We ran DFT-r2SCAN on a neutral Sc vacancy (site 4 of 5) in Sc<sub>5</sub>InAlN<sub>7</sub> (scandium indium aluminum nitride) (Cm) (28 atoms per supercell, pure elements as reference) (remark: doubtful: it includes the strain energy of another functional's geometry) and found that its defect formation enthalpy ΔH<sub>f</sub> is 9.74 eV.
When a neutral Pb vacancy (3-fold site) in phoenicochroite (CrPb<sub>2</sub>O<sub>5</sub>) (32 atoms/cell) is calculated with DFT (LDA), the calculated largest eigenvalue gap in the neighborhood of the Fermi level is 1.153 eV and the calculated energy gap between occupied and unoccupied states is 1.153 eV. When CrPb2O5 (C2/m) is measured, the band gap is 2.2 eV (film, spectral photoconductivity).